Computed values

crystal & space group & case & theory & remark & result & experiment \\
\hline
monoclinic Cu2SeSnTe3Zn & Cm & - & r2SCAN+rVV10 & - & elongation of the equilibrium shape 1.017; flatness of the equilibrium shape 1.08; share of the equilibrium shape on its main form of face 20 %; mean surface energy of the equilibrium shape 0.50 J/m²; formation energy of a 5 nm particle -0.185 eV per atom; sphericity of the equilibrium shape 0.95 & - \\
tetragonal Ag6GeO8S & I41/amd & - & r2SCAN & - & elongation of the equilibrium shape 1.45; flatness of the equilibrium shape 1; share of the equilibrium shape on its main form of face 53 %; mean surface energy of the equilibrium shape 0.527 J/m²; formation energy of a 5 nm particle -0.796 eV per atom; sphericity of the equilibrium shape 0.91 & - \\
orthorhombic LuAlO3 (lutetium orthoaluminate) & Pnma & - & HSE06 & - & least vertical distance from the electrons' band to the next, near its edge, in HSE06, up to 5 eV 0.46 eV & - \\
Y10Ge3Bi3 & P-62m & - & r2SCAN+rVV10 & - & bulk modulus 70 GPa & - \\
orthorhombic Al3La2Si & Pmm2 & (012) facet & r2SCAN & - & surface energy 1.07 J/m2 & - \\
tetragonal Eu4In2N & I41/amd & - & r2SCAN & - & net moment 0.00 μB/atom & - \\
AlGeTe & R-3m & (0001) surface & band alignment in G0W0 (on r2SCAN's bands) & - & ionisation energy by G0W0 5.20 eV; electron affinity by G0W0 at the most stable face 3.88 eV & - \\
Mg2(BO3)F & Pnma & - & r2SCAN & - & volume 9.6 Å³/atom & volume = 9.69 Å³/atom (diffraction) \\
orthorhombic O5Sc2Ti & Cmcm & - & r2SCAN & - & hole self-trapping energy 0.58 eV; depth of the self-trapped hole's level 1.93 eV & - \\
TiGeO4 & F-43m & - & r2SCAN & - & density 2.27 g/cm³; energy above competing phases 119 meV/atom; cohesive energy 5.77 eV/atom & - \\
tetragonal Fe2Ga5 & P4/mbm & - & r2SCAN & - & shear modulus 55 GPa; Young's modulus 140 GPa & - \\
CaWF6 & R-3 & - & r2SCAN & the magnetic order is undecided & net moment 0.25 μB/atom & - \\
trigonal Au7Pd2 & P-31m & - & r2SCAN & - & energy of formation -0.06 eV/atom & - \\
monoclinic Cu3PSSe3 & Cm & - & r2SCAN+rVV10 & - & net moment 0.00 μB/atom & - \\
Pb2TeSe & R-3m & - & HSE06 with spin-orbit coupling where it matters, at 300 K & - & density-of-states mass of the holes in HSE06 0.13 mₑ & - \\
chalcopyrite Ga0.5Al0.5N & - & - & r2SCAN+rVV10 & - & bulk modulus 206 GPa & - \\
chalcopyrite copper aluminum selenide & I-42d & - & the study of doping limits (r2SCAN, against HSE06's band edges) & - & p-type doping limit above the valence-band top -0.29 eV; n-type doping limit below the conduction-band bottom 1.14 eV; lower doping limit -0.29 eV & - \\
monoclinic Bi3InS6 & P21/m & - & rev-vdW-DF2 & - & volume 24.5 Å³/atom & - \\
La3Rh7As4 & C2/m & (20-1) surface & r2SCAN & - & surface energy 1.08 J/m2 & - \\
monoclinic Ge2NiZr2 & C2/m & (20-1) facet, ISPIN = 1 & LDA & - & work function 3.53 eV & - \\
alpha-gallium oxide hydroxide & - & - & HSE06 & - & computed band gap 5.56 eV & GaO(OH) (α, orthorhombic, Pnma): optical gap = 5.27 eV (direct allowed, sol-gel film on quartz annealed at 300 C, UV-VIS absorption) \\
tetragonal Fe3GaNi4 & I4/mmm & - & r2SCAN & - & volume 11.4 Å³/atom & - \\
cubic NdPd3S4 & Pm-3n & (111) facet & r2SCAN & - & surface energy 0.89 J/m2 & - \\
monoclinic GaO32P8Sb7 & Cm & - & rev-vdW-DF2 & - & volume 13.8 Å³/atom & - \\